{"compound": "monoclinic In2Cu3Sn2", "space_group": "No. 12", "method": "PET-OMat-S (machine-learned potential)", "remark": "doubtful", "atomic volume [Å^3/atom]": 20.0}
{"compound": "cubic Ca2TiMnO6", "space_group": "No. 225", "system": "on the lattice of Sr2TiMnO6", "method": "DFT-PBE", "remark": "doubtful", "hole conductivity effective mass (directional harmonic mean) [m₀]": 2.928}
{"compound": "tetragonal Ga2Al2B3As7", "space_group": "No. 119", "system": "at 2.5 GPa", "method": "PBE+D3", "calculated bandgap energy [eV]": 0.64}
{"compound": "Hg2STe", "space_group": "P3m1", "system": "-1% biaxial strain in the (0001) plane", "method": "AM05", "calculated bandgap energy [eV]": 0.00}
{"compound": "GeO", "system": "two-dimensional structure", "method": "DFT-HSE06", "ionization energy [eV]": 6.24}
{"compound": "Fe4Co3Ni", "space_group": "P4/mmm", "system": "P4/mmm order with 33% unlike pairs", "method": "DFT-r2SCAN", "mean density of states in a window of roughly ±0.4 eV centred on EF [states/eV per atom]": 0.664, "spin polarization around the Fermi energy [%]": -57.49, "largest atomic spin magnetic moment [μB]": 3.050}
{"compound": "tetragonal FeO", "space_group": "No. 119", "system": "at 1.5 GPa", "expt.": "FeO (wuestite, Fm-3m) at ambient pressure: density = 6 g/cm³", "method": "DFT (LDA)", "ρ [g/cm3]": 5.921, "mean nearest-neighbour distance [Å]": 1.871, "shortest center-to-vertex distance in the Fe coordination polyhedron [Å]": 1.871, "largest Fe–ligand distance in the first coordination shell [Å]": 1.871}
{"compound": "cubic Cs2GeF6", "space_group": "No. 225", "method": "DFT-r2SCAN", "lowest zone-center optical phonon frequency (negative if imaginary) [cm-1]": 63.96, "relative permittivity εr (electronic contribution, averaged over directions)": 2.015, "polarization-averaged long-wavelength refractive index": 1.419, "signed birefringence (nε − nω)": 0.000}
{"compound": "wurtzite MgTe", "system": "started as Cmc21", "expt.": "volume = 32.42 Å³/atom (diffraction)", "method": "DFT (LDA)", "atomic volume [Å^3/atom]": 33.0}
{"compound": "WHfSe2Te2", "space_group": "P-6m2", "method": "r2SCAN+D3(BJ)", "mean density of states in a window of roughly ±0.2 eV centred on EF [states/eV per atom]": 0.262}
{"compound": "rhombohedral GeGa2Te4", "space_group": "No. 166", "system": "+3% uniaxial strain along [0001], other dimensions held", "method": "DFT-PBE", "mean density of states in a window of roughly ±0.2 eV centred on EF [states/eV per atom]": 0.362}
{"compound": "rhombohedral Hf2Zr2C3N", "space_group": "No. 160", "method": "DFT (LDA)", "atomic volume [Å^3/atom]": 12.1}
{"compound": "NiAs-type CrTe", "system": "+2.4% biaxial strain in the (11-20) plane", "expt.": "unstrained CrTe (NiAs type, P63/mmc): ordered moment = 2.45 μB (for Cr)", "method": "DFT-PBE", "mean density of states in a window of roughly ±0.2 eV centred on EF [states/eV per atom]": 0.670, "spin polarization around the Fermi energy [%]": 36.80, "largest atomic spin magnetic moment [μB]": 3.380}
{"compound": "rhombohedral CaLu2ZrCu4", "space_group": "No. 166", "system": "+1.5% uniaxial strain along [0001], other dimensions held", "method": "PW91", "mean density of states in a window of roughly ±0.2 eV centred on EF [states/eV per atom]": 0.758}
{"compound": "monoclinic SnGeSiO6", "space_group": "No. 3", "method": "DFT-PBE", "atomic volume [Å^3/atom]": 17.7}
{"compound": "β-ZnP2O6", "system": "+1% biaxial strain in the (001) plane", "method": "DFT-PBEsol", "E(ε) − E(0) [meV atom⁻¹]": 0.515, "mean in-plane stress (negative in compression) [GPa]": 0.896}